Simulation summary

15R-zinc(II) sulfide by PET-OMAD-S+D3(BJ) (machine-learned potential) => volume 18.7 Å³/atom; vs expt.: volume 19.85 Å³/atom (15-layer polytype, diffraction)